First-principles data

According to DD-r2SCANH, wurtzite-derived GeMgN2 has a theoretical max. energy gap near E_F of 4.938 eV and a theoretical energy gap between occupied and unoccupied states of 4.938 eV. In experiments on GeMgN2 (Pna21), the band gap is 4.28 eV (film, optical transmittance).
According to HSE06 hybrid DFT, a Ga atom occupying a Si lattice site (Ga_Si) in Cu2MgS4Si (Pmn2_1) (1 of 4 replaced) has a theoretical max. energy gap near E_F of 2.958 eV and a theoretical energy gap between occupied and unoccupied states of 0.000 eV. Measurements on undoped Cu2MgS4Si (Pmn21) find a band gap of 3.2 eV (powder, UV/Vis/NIR diffuse reflectance).
According to DFT (PBEsol), a Cr atom occupying an Ag lattice site (Cr_Ag) in chalcopyrite AgAlTe2 (1 of 8 replaced) has a theoretical max. energy gap near E_F of 0.473 eV and a theoretical energy gap between occupied and unoccupied states of 0.473 eV. Experimentally, undoped AgAlTe2 (chalcopyrite, I-42d) has a band gap of 2.2 eV.
At the M05 level, C substituting for Ge in Ge3Si3N8 (P-6) (1 in 6) shows a theoretical max. energy gap near E_F of 5.049 eV and a theoretical energy gap between occupied and unoccupied states of 5.049 eV.
At the HSE06 hybrid DFT level, a Sn atom occupying an In lattice site (Sn_In) (next to 4 P) in Al5In2P4Sb3 (Cm) (10% Sn doping) shows a theoretical max. energy gap near E_F of 0.566 eV, a theoretical energy gap between occupied and unoccupied states of 0.566 eV, a net μ_spin per cell of 1 μ_B and a max. atomic spin moment m_s of 0.162 μ_B.
At the r2SCAN meta-GGA level, a neutral O vacancy (site 10 of 12) in W2CrTeO12 (P1) (32-atom cell) shows a theoretical max. energy gap near E_F of 1.494 eV and a theoretical energy gap between occupied and unoccupied states of 1.494 eV.
According to HSE06 hybrid DFT, an In atom occupying a Cd lattice site (In_Cd) in ordered Cd0.25Zn0.75Se (Cm) (1 of 4 replaced) has a theoretical max. energy gap near E_F of 1.725 eV and a theoretical energy gap between occupied and unoccupied states of 0.000 eV. In the lab, Cd0.25Zn0.75Se (alloy, F-43m) shows a band gap of 2.46 eV (film, 15 K, photoluminescence).
At the HISS level, a H atom occupying an O lattice site (H_O) (2-fold site) in FInO3Se (P2_1/m) (1 of 12 replaced) shows a theoretical max. energy gap near E_F of 2.697 eV, a theoretical energy gap between occupied and unoccupied states of 2.697 eV, a net μ_spin per cell of 1 μ_B and a max. atomic spin moment m_s of 0.207 μ_B.
At the HSE06 hybrid DFT level, a Cl atom occupying an O lattice site (Cl_O) (site 1 of 7) in O7TaY3 (P-1) (1 of 28 replaced) shows a theoretical max. energy gap near E_F of 3.860 eV, a theoretical energy gap between occupied and unoccupied states of 1.764 eV, a net μ_spin per cell of 1 μ_B and a max. atomic spin moment m_s of 0.387 μ_B.
According to DD-r2SCANH, a neutral Zn vacancy in ZnCo2O4 (Fd-3m) (28-atom cell) has a theoretical max. energy gap near E_F of 1.712 eV, a theoretical energy gap between occupied and unoccupied states of 0.000 eV, a net μ_spin per cell of 2 μ_B and a max. atomic spin moment m_s of 0.227 μ_B. In experiments on ZnCo2O4 (Fd-3m), the optical gap is 2.26 eV (film, optical transmission).
According to HSE06 hybrid DFT, a Gd atom occupying an Y lattice site (Gd_Y) in scheelite-type O4VY (I4_1/a) (1 of 4 replaced) has a theoretical max. energy gap near E_F of 4.534 eV, a theoretical energy gap between occupied and unoccupied states of 4.534 eV, a net μ_spin per cell of 7 μ_B and a max. atomic spin moment m_s of 6.953 μ_B. Experimentally, undoped O4VY (I41/amd) has a band gap of 3.5 eV.
At the HSE06 hybrid DFT level, a neutral Hg-site vacancy (V_Hg) in F2Hg3S2 (I2_13) (calculated in a cell of 28 atoms) (remark: doubtful: the cell, or its vacuum, may be too small for this result) shows a theoretical max. energy gap near E_F of 3.092 eV and a theoretical energy gap between occupied and unoccupied states of 3.092 eV.
At the HSE06 hybrid DFT level, an Au atom occupying a Cd lattice site (Au_Cd) in Cd2RaSb2 (P-3m1) (1 of 12 replaced) shows a theoretical max. energy gap near E_F of 0.251 eV and a theoretical energy gap between occupied and unoccupied states of 0.000 eV.
According to r2SCAN meta-GGA, ClN3Pb (P2_1/m) has a theoretical max. energy gap near E_F of 3.242 eV and a theoretical energy gap between occupied and unoccupied states of 3.242 eV.
According to mBEEF, PMCA Cu2S4SnZn (remark: doubtful) has a theoretical max. energy gap near E_F of 0.483 eV.
At the DD-r2SCANH level, neutral antisite Te on the Se sublattice (Te_Se) in HgMgSeTe (Pmm2) (calculated in a cell of 32 atoms) shows a theoretical max. energy gap near E_F of 1.568 eV and a theoretical energy gap between occupied and unoccupied states of 1.568 eV.
According to HSE06 hybrid DFT, a Cd atom occupying an Al lattice site (Cd_Al) (site 1 of 4) in Al2BP3 (Cm) (1 of 24 replaced) has a theoretical max. energy gap near E_F of 1.320 eV and a theoretical energy gap between occupied and unoccupied states of 0.000 eV.
At the HISS+SOC level, a neutral Se-site vacancy (V_Se) in Pb7S5Se2 (P-1) (calculated in a cell of 28 atoms) shows a theoretical max. energy gap near E_F of 0.291 eV and a theoretical energy gap between occupied and unoccupied states of 0.291 eV.
At the DD-RSH-CAM level, a neutral Te-site vacancy (V_Te) (site 6 of 8) in Be4CdTe8Zn3 (P3m1) (calculated in a cell of 48 atoms) shows a theoretical max. energy gap near E_F of 2.277 eV and a theoretical energy gap between occupied and unoccupied states of 2.277 eV.
At the HSE06 hybrid DFT level, neutral antisite Au on the Cs sublattice (Au_Cs) in AuBiCs2 (Cmcm) (calculated in a cell of 32 atoms) shows a theoretical max. energy gap near E_F of 1.099 eV and a theoretical energy gap between occupied and unoccupied states of 1.099 eV.
According to r2SCAN meta-GGA, cubic BN has a theoretical max. energy gap near E_F of 5.003 eV and a theoretical energy gap between occupied and unoccupied states of 5.003 eV. When BN (F-43m) is measured, the band gap is 6.1 eV (cubic).
At the r2SCAN0 level, neutral antisite Hg on the Cd sublattice (Hg_Cd) (next to 3 Se and 1 Te) in Cd2HgSeTe2 (P3m1) (calculated in a cell of 36 atoms) shows a theoretical max. energy gap near E_F of 1.271 eV and a theoretical energy gap between occupied and unoccupied states of 1.271 eV.
At the BEEF-vdW level, Nb substituting for Hf in half-Heusler HfIrSb (F-43m) (1 in 16) shows a theoretical max. energy gap near E_F of 1.063 eV and a theoretical energy gap between occupied and unoccupied states of 0.000 eV.
At the HSE12 level, a neutral O interstitial in RbNaTeBr6 (P312) (27-atom cell) shows a theoretical max. energy gap near E_F of 3.019 eV and a theoretical energy gap between occupied and unoccupied states of 3.019 eV.
At the HSE06 hybrid DFT level, a Cu atom occupying a Mg lattice site (Cu_Mg) in Mg6O8Sn (Fm-3m) (1 of 24 replaced) shows a theoretical max. energy gap near E_F of 3.456 eV, a theoretical energy gap between occupied and unoccupied states of 3.456 eV, a net μ_spin per cell of 1 μ_B and a max. atomic spin moment m_s of 0.776 μ_B.
At the HSE06 hybrid DFT level, a neutral Al-site vacancy (V_Al) in AlF6Fe (P-31c) (calculated in a cell of 48 atoms) shows a theoretical max. energy gap near E_F of 3.295 eV, a theoretical energy gap between occupied and unoccupied states of 0.076 eV, a net μ_spin per cell of 27 μ_B and a max. atomic spin moment m_s of 3.853 μ_B.
At the DFT (PBEsol) level, BaO6Sc2Zr (Pmn2_1) shows a theoretical max. energy gap near E_F of 3.953 eV and a theoretical energy gap between occupied and unoccupied states of 3.953 eV.
According to DFT (PBEsol), alpha-B (R-3m) has a theoretical max. energy gap near E_F of 1.331 eV and a theoretical energy gap between occupied and unoccupied states of 1.331 eV. As measured, B (phase not stated) has a band gap of 1.45 eV.
At the HSE06 hybrid DFT level, P substituting for O (site 3 of 3) in CaTa4O11 (P6322) (1 in 22) shows a theoretical max. energy gap near E_F of 1.994 eV, a theoretical energy gap between occupied and unoccupied states of 1.994 eV, a net μ_spin per cell of 1 μ_B and a max. atomic spin moment m_s of 0.532 μ_B. In experiments on undoped CaTa4O11 (P6322), the band gap is 4.4 eV (powder).
According to HSE06 hybrid DFT, S substituting for P (site 2 of 5) in In4Ga2P5As (Cm) (1 in 15) has a theoretical max. energy gap near E_F of 1.246 eV and a theoretical energy gap between occupied and unoccupied states of 0.000 eV.
At the HSE06 hybrid DFT level, O4SrW (C2/c) (remark: doubtful: the cell isn't fully relaxed) shows a theoretical max. energy gap near E_F of 6.170 eV and a theoretical energy gap between occupied and unoccupied states of 6.170 eV.
According to HSE06 hybrid DFT, Cu4La4O4SSe3 (P4mm) has a theoretical max. energy gap near E_F of 2.762 eV and a theoretical energy gap between occupied and unoccupied states of 2.762 eV.